First-principles data

When β-FeSe in P4/nmm is calculated with r2SCAN+rVV10, the B/G is 1.51, the longitudinal sound velocity is 3.19 km s⁻¹, the transverse sound velocity is 1.89 km s⁻¹, the average sound velocity is 2.10 km s⁻¹, the θ$_D$ is 226 K and the minimum lattice thermal conductivity κ$_{min}$ is 0.51 W/(m K). When it is measured, the Debye temperature is 210 K (calorimetric, specific heat). When the cesium rhenium fluoride CsReF$_6$ in R-3, #148 is calculated with r²SCAN, the B/G is 2.35, the longitudinal sound velocity is 2.12 km s⁻¹, the transverse sound velocity is 1.10 km s⁻¹, the average sound velocity is 1.23 km s⁻¹, the θ$_D$ is 140 K and the minimum lattice thermal conductivity κ$_{min}$ is 0.35 W/(m K). We ran r²SCAN on the Sc-Co-Cu compound ScCoCu in Imma, #74 (remark: metallic, and in good metals electrons carry most of the heat) and found that its B/G is 2.45, its longitudinal sound velocity is 5.46 km s⁻¹, its transverse sound velocity is 2.81 km s⁻¹, its average sound velocity is 3.15 km s⁻¹, its θ$_D$ is 387 K and its minimum lattice thermal conductivity κ$_{min}$ is 1.1 W/(m K). When the Sc-Ir-Ga-Al compound ScIrGaAl$_4$ in P4/mmm, #123 is calculated with r²SCAN (remark: metallic, and in good metals electrons carry most of the heat), the B/G is 1.58, the longitudinal sound velocity is 5.98 km s⁻¹, the transverse sound velocity is 3.50 km s⁻¹, the average sound velocity is 3.88 km s⁻¹, the θ$_D$ is 451 K and the minimum lattice thermal conductivity κ$_{min}$ is 1.1 W/(m K).